DFT results

Crystal & Space group & Case & Functional & Result & measured \\
\hline
InTe & I4/mcm & - & B3LYP & computed widest gap near the Fermi level 0.423 eV; computed gap between filled and empty levels 0.423 eV & band gap = 0.22 eV (polycrystal, optical absorption) \\
ScInAlN3 & P3m1 & neutral Sc-on-Al antisite (site 2 of 2), 36-atom cell & HSE06 & computed widest gap near the Fermi level 2.132 eV; computed gap between filled and empty levels 2.132 eV & - \\
Cd5SSe4 & I-4 & - & PBE0 & computed widest gap near the Fermi level 2.212 eV; computed gap between filled and empty levels 2.212 eV & - \\
Sr2MgTeO6 & C2/m & Se substituting for O (5-fold site), 1 in 24 & PBEsol & computed widest gap near the Fermi level 2.018 eV; computed gap between filled and empty levels 2.018 eV & - \\
triclinic BaCoP2O7 & P-1 & - & HSEsol & computed widest gap near the Fermi level 4.686 eV; computed gap between filled and empty levels 4.686 eV; largest spin moment on one atom 2.680 μB & - \\
LaYTl2S4 & P2/m & Se substituting for S (next to 2 La, 3 Tl and 1 Y), 1 in 16 & HSE06 & computed widest gap near the Fermi level 2.209 eV; computed gap between filled and empty levels 2.209 eV & - \\
tetragonal LiAgAl2S4 & I-4 & point defect As_S, 1 in 16 & HSE06 & computed widest gap near the Fermi level 1.830 eV; computed gap between filled and empty levels 1.234 eV; net spin moment of the cell 1 μB; largest spin moment on one atom 0.356 μB & - \\
monoclinic Rb2CaThSe4 & P2/m & - & HSE06 & computed widest gap near the Fermi level 2.799 eV; computed gap between filled and empty levels 2.799 eV & - \\
monoclinic Na2ZnO2 & P21/c & point defect Cd_Na (site 1 of 2), 1 in 16 & HSE06 & computed widest gap near the Fermi level 2.433 eV; computed gap between filled and empty levels 0.000 eV & - \\
orthorhombic CsSnF3 & Pnma & point defect V_Cs[0], 40-atom cell & HSE06 & computed widest gap near the Fermi level 4.175 eV; computed gap between filled and empty levels 0.000 eV & - \\
trigonal BaPbOsO6 & P312 & point defect O_i[0], 27-atom cell & DD-PBE0 & computed widest gap near the Fermi level 0.949 eV; computed gap between filled and empty levels 0.949 eV & - \\
In5P3S3 & Pm & Sb substituting for P (site 2 of 2), 1 in 9 & HSE06 & computed widest gap near the Fermi level 1.488 eV; computed gap between filled and empty levels 1.488 eV & - \\